DFT results

According to PET-OMAD-S (machine-learned potential), MgS (space group P6_3mc) has a volume per atom of 22.5 Å3/atom. As measured, MgS (Fm-3m) has a volume of 17.61 Å³/atom (diffraction).